DFT results

- N6 Ta1 W4 Zr1 in No. 187: r2SCAN meta-GGA volume 10.7 Å³/atom
- carbon dioxide-III, uniaxial [100] strain of -2.4%: PBEsol+D3 volume 13.2 Å³/atom [observed: unstrained CO2 (Pa-3): volume = 14.82 Å³/atom (150 K, diffraction)]
- Hf1 Rh5 in No. 65, ε_biax = +0.5% in the (001) plane: DFT (PBEsol) volume 14.5 Å³/atom
- AgCu2O4 in P-1, P-1 order with 50% unlike pairs: MACE-MPA-0 (machine-learned potential) (remark: doubtful: it relaxed to a cell whose proportions differ from the given one's by over 8%) volume 13.1 Å³/atom